First-principles data

Compound	Symmetry	Theory	Volume [Å^3/atom]	observed
LiCl	F-43m	r2SCAN meta-GGA	20.4	LiCl (Fm-3m): volume = 17.00 Å³/atom (diffraction)